Computed values

When ZrGeO4 (I41/a) (at 15 GPa) is calculated with rigid-ion Morse (force field) (remark: without LO-TO splitting), the highest optical phonon frequency at Γ is 962 1/cm. Measurements on ZrGeO4 (I41/a) at ambient pressure find a highest zone-centre phonon of 802 cm⁻¹ (powder, Raman spectroscopy).
When PdAuIn₂ (#164) (+3% biaxial strain in (0001), no Poisson relaxation) is calculated with HSE, the calculated E_gap is 0.00 eV.
When ZrTiPd (#129) (biaxially strained by -0.8% in the (001) plane) is calculated with PBEsol+SOC, the near-Fermi-level density of states (DOS, window half-width ≈ 0.2 eV) is 0.926 states/eV per atom.
When ordered Y₂Hf₀.₅Zr₀.₅N₃ (#12) is calculated with SCAN+rVV10, the V/N is 13.4 Å³/atom.
We ran r2SCAN+rVV10 on PtNiSi (#131) and found that its E_form is -0.56 eV/atom.
When ScNbRh₄ (#216) is calculated with GGA-PBEsol, the E_form is -0.40 eV/atom.
When Mg₃Rh₂CuIn₃ (#189) is calculated with r²SCAN, the E_form is -0.32 eV/atom.
When ScAg₄Al (#216) is calculated with GGA-PBEsol, the lowest optical-branch frequency at the BZ center (negative for an imaginary mode) is -49.28 1/cm.